Task: estimate the r²SCAN result for boron monoarsenide (Fmm2).
Answer: calculated VBM–CBM gap 0.23 eV
As measured, BAs (cubic (zinc blende), F-43m) has a band gap of 1.82 eV (single crystal, 300 K, UV-visible absorption).